| Crystal | Symmetry | Case | Theory | Remark | Result | measured |
|---|---|---|---|---|---|---|
| HfZrO4 | P-4m2 | at 20 GPa | GW (G0W0@LDA) | - | theoretical band gap 6.03 eV | - |
| Ba<sub>2</sub>Mn<sub>2</sub>Sb<sub>2</sub>O | P6<sub>3</sub>/mmc, #194 | -1% uniaxial strain along [0001] | DFT (PBE) | - | theoretical band gap 0.00 eV | unstrained Ba2Mn2Sb2O (P63/mmc): band gap 0.59 eV (single crystal, transport gap) |
| WGeSi<sub>2</sub>O<sub>8</sub> | P3m1, #156 | - | PET-OMAD-S (machine-learned potential) | without LO-TO splitting | top optical phonon 1118 cm-1 | - |
| SrCuNiAs<sub>2</sub> | I-4m2, #119 | -1.5% uniaxial strain along [100] | SevenNet-0 (machine-learned potential) | - | volume 18.9 Å³/atom | - |
| Mg<sub>5</sub>Se<sub>2</sub>Te<sub>3</sub> | Cm, #8 | - | WC | doubtful | hole mass (harmonic mean over directions) 0.478 m_e | - |
| Ti<sub>3</sub>Pd<sub>4</sub>NiSi<sub>8</sub> | Pm, #6 | - | DFT-LDA | - | density of states within about 0.4 eV of the Fermi level 0.441 states/eV per atom | - |
| BaPbTi<sub>2</sub>O<sub>6</sub> | P4/mmm, #123 | - | HSE06 hybrid DFT | - | theoretical band gap 3.13 eV | - |
| Au<sub>2</sub>MnGeS<sub>4</sub> | I-42m, #121 | - | MACE-MPA-0 (machine-learned potential) | - | energy of formation -0.21 eV/atom | - |
| ZrWHf2N4 | P-3m1 | on the lattice of ZrWMo2N4 | DFT (PBEsol) | - | density of states within about 0.2 eV of the Fermi level 0.402 states/eV per atom | - |
| HfMoN<sub>2</sub> | P-6m2, #187 | - | DFT-LDA | - | density of states within about 0.2 eV of the Fermi level 0.284 states/eV per atom; mean Fermi velocity 2.395 10⁵ m/s | - |
| SrSnS<sub>2</sub> | P2<sub>1</sub>/c, #14 | - | SevenNet-0 (machine-learned potential) | - | energy of formation -1.29 eV/atom | - |
| alumotantite (AlTaO<sub>4</sub>) | - | - | r2SCAN meta-GGA | without LO-TO splitting | top optical phonon 870 cm-1 | - |
| Fe4SmGe2 | Pnnm, orthorhombic | - | DFT (PBE) | - | lattice constant a 6.662 Å; lattice constant b 7.787 Å; lattice constant c 4.100 Å | - |
| K<sub>2</sub>PdC<sub>2</sub> | P-3m1, #164 | - | vdW-DF-cx | without LO-TO splitting | top optical phonon 1813 cm-1 | highest zone-centre phonon 1850 cm⁻¹ (powder, Raman) |
| CuAu-ordered InGaSb2 | P-4m2 | +1.8% shear strain between [100] and [001] | r2SCAN meta-GGA | - | lowest optical phonon at the zone centre (negative if imaginary) 46.78 cm⁻¹ | - |
| YSc<sub>2</sub>N<sub>3</sub> | I4/mmm, #139 | +0.8% biaxial strain in the (001) plane | rev-vdW-DF2 | - | lowest optical phonon at the zone centre (negative if imaginary) 157.2 cm⁻¹ | - |